Computed values

We ran r2SCAN+rVV10 on SrTiSi2O7 (P21/c) and found that its V/N is 12 A^3/atom. When In5Na6Sb6Sn (P31m, #157) is calculated with r2SCAN, the ρ_calc is 4.49 g/cm³, the formation energy ΔEcp relative to the most competing phases is 90 meV atom⁻¹, the atomisation energy per atom is 2.38 eV/atom and the total DOS at the Fermi energy is 0.26 per eV per atom. We ran r2SCANh on Ge15O48RuSr16 (Fm-3m, #225) (remark: the magnetic order is undecided) and found that its maximum local magnetic moment is 1.13 μB and its magnetization is 0.03 T. We ran r2SCAN on Co4NiZr5 (P4/mmm, #123) and found that its modulus of rigidity is 57 GPa and its Young modulus is 149 GPa. We ran r2SCAN on the (010) facet of BiO2Rb (C2/c, #15) and found that its surface energy per unit area is 0.2 J/m^2. When Al2GaN3 (Cmc21, #36) is calculated with r2SCAN+rVV10, the enthalpy of formation is -1.4 eV/atom. When interstitial Fe in BiIn3S4 (Cc) is calculated with the study of a defect (r2SCAN+rVV10, against HSE06's band edges), the energy of formation of the defect with the Fermi energy at the gap centre, in the growth limit that favours it is 0.57 eV and the midgap interstitial formation energy E_form relative to the elemental phase is 0.55 eV. When hcp scandium (P63/mmc, #194) is calculated with r2SCAN+rVV10, the V/N is 25 A^3/atom. In experiments on it, the volume is 25.00 Å³/atom (diffraction). We ran r2SCAN+rVV10 on the (01-12) facet of GeO4Si (P3121, #152) and found that its VBM depth below vacuum is 8.3 eV. We ran r2SCAN+rVV10 on monoclinic zinc diarsenide and found that its E_form of the lowest-energy stoichiometric antisite pair is 2.29 eV. When YAl2Ge2 (P-3m1) is calculated with r2SCAN, the mean energy for a set of vacant lattice sites is 0.38 eV. When OTeZr (P4/nmm, #129) is calculated with HSE06+D3, the V/N is 18 A^3/atom. We ran r2SCAN, against HSE06's band edges on interstitial Ca in erbium orthovanadate (ErVO4) (I41/a, #88) (remark: 4f levels left out) and found that its defect donor level below the conduction band edge is 1.00 eV, its acceptor charge transition level referenced to the VBM is 3.52 eV and its deepest defect transition level, from the nearer of the VBM and CBM is 1.61 eV. We ran HSE06 on Ag3F2Se (P21/c, #14) and found that its theoretical direct gap Eg^dir is 1.41 eV and its bandgap calculated with spin–orbit coupling (SOC) is 1.03 eV. We ran r2SCAN on X2-Y2SiO5 (C2/c) and found that its ρ_calc is 4.43 g/cm³, its formation energy ΔEcp relative to the most competing phases is -36 meV atom⁻¹ and its atomisation energy per atom is 7.04 eV/atom. Measurements on it find a density of 4.44 g/cm³ (monoclinic C2/c, single crystal). When double perovskite barium nickel tungstate (start: r²SCAN) is calculated with spin-polarised G0W0@r2SCAN, the E(lowest empty d) − E_CBM (G0W0, r2SCAN starting point) is 0.00 eV.